DFT results

Within PET-OMAD-S (machine-learned potential), Al4Sb3Bi (P-4m2, tetragonal) is found to have an atomic volume of 29.8 Å^3/atom.
The (11-20) surface of CuCrS2 (R3m) (6.9 Å film) was studied in PBEsol, where its average nearest-neighbour interatomic distance equals 2.227 Å, its slab thickness between the outermost nuclei equals 5.452 Å and its shortest interatomic distance d_min equals 2.173 Å.
The As_{S} defect (site 2 of 3) in HfSnS3Se (P3m1, trigonal) (1/12 substitution) was studied in PBE+D3(BJ) (remark: doubtful), where its substitution energy equals 2.65 eV.
the Mn-Co-Ni compound Mn2CoNi (P4/mmm, tetragonal) was studied in MACE-MPA-0 (machine-learned potential) (remark: without LO-TO splitting), where its highest optical phonon frequency at Γ equals 264 cm^-1.
the Fe-W-Co-Ni compound FeWCoNi (Cmme, orthorhombic) was studied in MACE-MPA-0 (machine-learned potential), where its B0 equals 244 GPa.
Within PBEsol, the (11-20) surface of In2CS (P3m1) (7.6 Å film) is found to have an electron affinity χ of 4.47 eV.
The V_{Hf}⁰ defect (site 1 of 2) in ordered Hf0.75Zr0.25O2 (I-42m, tetragonal) (pure-element reservoirs, 24-atom supercell) was studied in MACE-MPA-0 (machine-learned potential), where its formation energy E_f equals 15.92 eV.
As measured, Cd0.5Zn0.5Se0.5S0.5 (wurtzite, P63mc) has a band gap of 2.45 eV (film, 300 K, optical transmission). The As_{S} defect in ordered Cd0.5Zn0.5Se0.5S0.5 (Pmm2, orthorhombic) (1/8 substitution) was studied in r2SCAN, where its calculated maximum gap around the Fermi energy equals 1.332 eV and its calculated E_LUMO − E_HOMO equals 0.000 eV.
Within PET-OMat-S (machine-learned potential), ordered InGa0.5Al0.5Se0.5S2.5 (P1, triclinic) is found to have a Hill-averaged shear modulus GH of 25.27 GPa, an E_Hill of 68.03 GPa, a maximum zone-centre vibrational frequency of the computational cell of 338.9 cm^-1, a mixing enthalpy with respect to R3 In2GaAlSe6 and R3 In2GaAlS6 of 6.081 meV atom⁻¹, a ν_VRH of 0.346 and a longitudinal wave speed cL in a polycrystal of 4.904 km/s.
N substituting for O (4-fold site) in Sr2GaTaO6 (I4/m) (1 in 18) was studied in r2SCAN, where its substitution energy equals 5.29 eV.
The (1 0 0) surface of indium gallium nitride (InGa2N3) (Cmc21, orthorhombic) (9.9-Å-thick slab) was studied in HSE06@PBE, where its calculated minimum direct band gap equals 2.349 eV.
Na4ClF3 (Pm-3m) was studied in optB88-vdW, where its atomic volume equals 15.7 Å^3/atom.
Within r2SCAN+D3(BJ), the (1 1 0) zinc blende boron phosphide surface (11.2-Å-thick slab) (remark: doubtful: it includes the strain energy of another functional's geometry) is found to have a surface formation energy of 2.35 J/m2.
Within PBEsol, the (1 0 0) surface of NiB (nickel monoboride) (Cmcm, orthorhombic) (8.7-Å-thick slab) is found to have a surface formation energy of 2.71 J/m2.
Within PBE, Ga4Sb3As (P-43m) is found to have a B0 of 48 GPa.
A 2D slab of WSSe (P-3m1, trigonal) (number of layers: 1) was studied in r2SCAN (remark: doubtful), where its E_vac − E_VBM equals 6.01 eV.
The (0001) surface of gallium aluminum oxide (GaAlO3) (R-3, rhombohedral) (17.9-Å-thick slab) was studied in WC, where its electron affinity χ equals 3.09 eV.
chalcopyrite cadmium silicon arsenide was studied in PET-MAD-S 1.6+D3(BJ) (machine-learned potential), where its atomic volume equals 23.6 Å^3/atom.
When GaSe (phase not stated) is measured, the formation enthalpy is -35 kcal/mol, or -0.759 eV/atom (298 K, combustion calorimetry). 3R-gallium selenide was studied in PBE+D3 (remark: doubtful: it includes the strain energy of another functional's geometry), where its ΔHf equals -0.60 eV per atom.
beryllium lanthanum yttrium arsenide (Be3LaYAs4) (P-6m2, hexagonal) was studied in MACE-MPA-0 (machine-learned potential), where its ΔHf equals -0.57 eV per atom.
Within r2SCAN+SOC, the (10-10) surface of titanium tantalum nitride (TiTaN2) (P-3m1, trigonal) (12.7-Å-thick slab) is found to have a workfunction of 4.18 eV.
A neutral S-on-Se antisite (site 2 of 3) in In2SeS (Cm) (36-atom cell, from the pure elements) was studied in SevenNet-l3i5+D3(BJ) (machine-learned potential), where its formation energy E_f equals -0.26 eV.
Within PBE, N substituting for O (4-fold site) in BaPbO3 (Imma) (8.33% N) (remark: doubtful: the moment doesn't fit the electron count, so bands are partly filled on this k-mesh) is found to have a calculated E_LUMO − E_HOMO of 0.000 eV.
Within optB86b-vdW, ordered PdGe0.5Si0.5 (Pmc21, orthorhombic) (remark: doubtful) is found to have a DOS within ~0.2 eV of EF of 0.253 states/eV per atom.